DFT results

crystal; space group; system; theory; remark; result; measured
Sr5Bi3O12(100) surface; P-1; -; r2SCAN; -; surface formation energy 0.94 J m⁻²; -
Bi4GeTe7; P-3m1; -; r2SCAN+D4; -; "calculated minimum direct band gap 0.85 eV; calculated band gap with SOC 0.00 eV"; band gap = 0.22 eV (0 K, intrinsic conductivity against temperature)
La3CuSiS7; P63; -; r2SCAN+rVV10; -; cell volume per atom 22.3 Å3/atom; -
Ba16Hf7WO32; P4/mmm; -; PBE0; -; calculated electronic band gap 2.30 eV; -
K8Ag8Bi7InCl40(101) surface; P-1; -; r2SCAN; -; surface formation energy 0.17 J m⁻²; -
perovskite LuGaO3; Pnma; -; r2SCAN; -; cell volume per atom 10.7 Å3/atom; -
tetragonal AgGaS2(110) surface; -; -; RPBE; on (110), C next to Ga, H to Ga and S; "dissociative adsorption barrier of gas-phase CH4 (RPBE) 1.935 eV; transition-state energy ETS for dissociative adsorption of CH4 with the RPBE functional 1.94 eV"; -
MnCoGe; Pnma; -; r2SCAN; -; "ρ_calc 7.95 g/cc; decomposition energy (negative if stable) 22 meV per atom; cohesive energy 4.15 eV per atom; Fermi-level density of states 0.16 per eV per atom"; -
AgIn3Sb2Te2(010) surface; Fmm2; against: water; r2SCAN+rVV10; -; "VBM depth below vacuum (semi-local functional) 4.78 eV; EA (semi-local DFT) 4.48 eV"; -
Ti2Nb3Mo4(11-21) surface; P-3m1; -; r2SCAN; -; surface formation energy 2.66 J m⁻²; -
Pb3SnTe4; Pm-3m; -; r2SCAN+rVV10; -; enthalpy of formation -0.43 eV per atom; -
Sr3Pd4Sb4; Immm; -; r2SCAN; -; net spin moment 0.00 Bohr magnetons per atom; -